Computed values

At the PET-OMat-S+D3(BJ) (machine-learned potential) level, Hf2ZrS6 (hafnium zirconium sulfide) (C2/m) (-3% biaxial strain parallel to (001)) (remark: without LO-TO splitting) shows an ω_max(Γ) of 349 cm^-1.
At the SevenNet-l3i5 (machine-learned potential) level, Sr2HfTiO6 (strontium hafnium titanium oxide) (I4/m) (remark: without LO-TO splitting) shows an ω_max(Γ) of 797 cm^-1.
At the r2SCAN meta-GGA level, diamond (C) (remark: without LO-TO splitting) shows an ω_max(Γ) of 1323 cm^-1. Experimentally, C (Fd-3m) has a highest zone-centre phonon of 1332 cm⁻¹ (diamond, single crystal, Raman).
At the PBE+D3(BJ) level, Pd3P2S8 (P-3m1) (ε_[1-100] = +1.5%, uniaxial) (remark: without LO-TO splitting) shows an ω_max(Γ) of 700 cm^-1. In experiments on unstrained Pd3P2S8 (P-3m1), the highest zone-centre phonon is 720 cm⁻¹ (Raman).
According to DFT (PBE), a sheet of PtSe2 (remark: without LO-TO splitting) has an ω_max(Γ) of 227 cm^-1.
At the DFT (PBE) level, NbC (niobium carbide) (P-6m2) (same cell size and shape as NbN) (remark: without LO-TO splitting) shows an ω_max(Γ) of 557 cm^-1. Measurements on unstrained NbC (Fm-3m) find a zone-centre TO phonon of 17 THz (zone-centre optical mode, TO and LO not distinguished).
According to MACE-MPA-0 (machine-learned potential), a freestanding sheet of GeBi2Te4 (remark: without LO-TO splitting) has an ω_max(Γ) of 189 cm^-1.
At the DFT (PBEsol) level, NaLuS2 (R-3m) (remark: without LO-TO splitting) shows an ω_max(Γ) of 283 cm^-1.
At the MACE-MPA-0 (machine-learned potential) level, Bi2FeAlO6 (bismuth iron aluminum oxide) (I4/m) (remark: without LO-TO splitting) shows an ω_max(Γ) of 571 cm^-1.
According to PET-OMat-S (machine-learned potential), HfNbN2 (P-6) (remark: without LO-TO splitting) has an ω_max(Γ) of 661 cm^-1.
According to DFT-LDA, ordered ZnSe0.5Te0.5 (P3m1) (remark: without LO-TO splitting) has an ω_max(Γ) of 223 cm^-1.
At the PET-MAD-S 1.6 (machine-learned potential) level, HfWO5 (hafnium tungsten oxide) (Pmn21) (remark: without LO-TO splitting) shows an ω_max(Γ) of 983 cm^-1.